Simulation summary

Q: What does DFT (r2SCAN) give for Mg2ScO2(BO3) (Pm)?
A: The shear modulus is 83 GPa and the elastic modulus (E) is 210 GPa.

Task: estimate the DFT (r2SCAN) result for LiIn2SbO6 (Pmn21).
Answer: shear modulus 64.3 GPa and elastic modulus (E) 168 GPa

Task: estimate the DFT (r2SCAN) result for SrAuN (C2/m).
Answer: shear modulus 14 GPa and elastic modulus (E) 38 GPa

Q: What does DFT (r2SCAN) give for Y3Mg (Pm-3m)?
A: The shear modulus is 13 GPa and the elastic modulus (E) is 34 GPa.

Task: estimate the DFT (r2SCAN) result for IrSbAs (P21/c).
Answer: shear modulus 98 GPa and elastic modulus (E) 240 GPa

Task: estimate the r2SCAN+rVV10 result for Tl2Cu2SnSe4 (Ibam).
Answer: shear modulus 12 GPa and elastic modulus (E) 33 GPa

Task: estimate the DFT (r2SCAN) result for MgCoGe (P4/nmm) (treated as non-magnetic).
Answer: shear modulus 57 GPa and elastic modulus (E) 145 GPa

Q: What does DFT (r2SCAN) give for Na3Cr3Ti2O10 (Cm)?
A: The shear modulus is 45 GPa and the elastic modulus (E) is 117 GPa.

Task: estimate the DFT (r2SCAN) result for Ta2WCP (Cmcm).
Answer: shear modulus 86 GPa and elastic modulus (E) 233 GPa

Q: What does r2SCAN+rVV10 give for Y2O2(CN2) (P-3m1)?
A: The shear modulus is 22 GPa and the elastic modulus (E) is 63 GPa.

Task: estimate the DFT (r2SCAN) result for KBC7 (P-6m2) (treated as non-magnetic).
Answer: shear modulus 68 GPa and elastic modulus (E) 168 GPa

Task: estimate the DFT-PBE result for GdMgRh2 (Fm-3m).
Answer: shear modulus 42.9 GPa and elastic modulus (E) 114 GPa

Task: estimate the r2SCAN+rVV10 result for ThCl2F2 (Cmcm).
Answer: shear modulus 20.4 GPa and elastic modulus (E) 52 GPa

Task: estimate the r2SCAN+rVV10 result for Si2B11O10S7 (P-3).
Answer: shear modulus 28.4 GPa and elastic modulus (E) 70.6 GPa

Task: estimate the DFT (r2SCAN) result for Sr2LaAlO5 (I4/mcm).
Answer: shear modulus 54 GPa and elastic modulus (E) 140 GPa

Task: estimate the DFT (r2SCAN) result for NbV4C4 (I4/m).
Answer: shear modulus 135 GPa and elastic modulus (E) 342 GPa

Q: What does DFT (r2SCAN) give for Sc3SiN (Pm-3m)?
A: The shear modulus is 92 GPa and the elastic modulus (E) is 221 GPa.

Q: What does DFT (r2SCAN) give for Gd2MgTiO6 (P21/c)?
A: The shear modulus is 95 GPa and the elastic modulus (E) is 240 GPa.

Q: What does DFT (r2SCAN) give for chromatite (CaCrO4)?
A: The shear modulus is 31.2 GPa and the elastic modulus (E) is 83 GPa.

Task: estimate the DFT (r2SCAN) result for FeCr2TiO6 (R3).
Answer: shear modulus 91 GPa and elastic modulus (E) 239 GPa

Q: What does DFT-PBE give for Er3V2B10 (P6/mmm)?
A: The shear modulus is 206 GPa and the elastic modulus (E) is 464 GPa.

Q: What does DFT (r2SCAN) give for Li4Mg3B2 (P-6m2) (treated as non-magnetic)?
A: The shear modulus is 16 GPa and the elastic modulus (E) is 41 GPa.

Q: What does DFT (r2SCAN) give for EuTl2 (P63/mmc)?
A: The shear modulus is 23 GPa and the elastic modulus (E) is 57 GPa.

Task: estimate the DFT (r2SCAN) result for CoZnGe (Imm2).
Answer: shear modulus 64 GPa and elastic modulus (E) 166 GPa

Task: estimate the DFT (r2SCAN) result for ThCoGe (Pnma).
Answer: shear modulus 58 GPa and elastic modulus (E) 144 GPa

Q: What does DFT (r2SCAN) give for AlB2-type ZrB2 (P6/mmm)?
A: The shear modulus is 237.5 GPa and the elastic modulus (E) is 538 GPa.
Measurements on ZrB2 (P6/mmm) find a shear modulus of 231.7 GPa (single crystal, 300 K, rectangular parallelepiped resonance) and a Young's modulus of 500 GPa (ceramic, 298 K).

Task: estimate the DFT (r2SCAN) result for TaCoAs (Pnma).
Answer: shear modulus 96 GPa and elastic modulus (E) 253 GPa

Task: estimate the DFT (r2SCAN) result for YNb4N5 (R-3m).
Answer: shear modulus 198 GPa and elastic modulus (E) 485 GPa

Q: What does r2SCAN+U give for ScCrF6 (R-3)?
A: The shear modulus is 33.1 GPa and the elastic modulus (E) is 64 GPa.

Task: estimate the DFT (r2SCAN) result for Zr2Pd3ZnIn2 (P-4m2).
Answer: shear modulus 34 GPa and elastic modulus (E) 93 GPa

Task: estimate the DFT-PBEsol result for ordered Li4Sn0.5Si0.5 (P4/m).
Answer: shear modulus 15 GPa and elastic modulus (E) 39 GPa

Task: estimate the DFT (r2SCAN) result for LiAuF4 (C2/c).
Answer: shear modulus 16.9 GPa and elastic modulus (E) 43 GPa